Computed values

crystal  space group  system  method  calculated band gap [eV]  lab value
CsGeCl3  R3m  -  GW (G₀W₀@PBE)  2.55  -
rock-salt caesium chloride  -  -  DFT-LDA  4.49  CsCl (Pm-3m): band gap 8.3 eV
PbSiC2  P3m1  -  HSE06@PBE  0.94  -
LaSc  P4/mmm  ε_biax = -1% in the (001) plane  optB88-vdW  0.00  -
FeAsS  P21/c  -1% biaxial strain in the (100) plane  DFT (PBEsol)  0.82  unstrained FeAsS (P21/c): band gap 0.78 eV
Ba2ZrTiO6  Amm2  (100)-plane biaxial strain: +2%, cell clamped out of plane  HSEsol  4.37  unstrained Ba2ZrTiO6 (alloy, Pm-3m): band gap 3.3 eV (diffuse reflectance)
Rb2FBr  P4/mbm  -  PBE+D3(BJ)  3.81  -
CoNiSi4  R-3m  ε_biax = +1% in the (0001) plane  PW91  0.00  -
Sc2InAlN4  P2/m  (001)-plane biaxial strain: -1.5%, cell clamped out of plane  HSE06 hybrid DFT  2.52  -
InBNAs  P-6m2  -  PBE0@PBE  1.69  -
tetrachlorostannane  P2/c  -  DFT-LDA  2.11  -
anti-CdCl2-type Cs2O  R-3m  -  RPBE  1.13  band gap 2.0 eV
HgB2TiO6  R-3  +1.5% biaxial strain in the (0001) plane  HSE06 hybrid DFT  3.75  -
LiGaW2O8  P2/c  -  PBEsol0  5.43  -
Mg2AsBr  R3m  -  PBE0  1.49  -
Ge2ZrTiO6  Pmm2  -  mBJ  2.46  -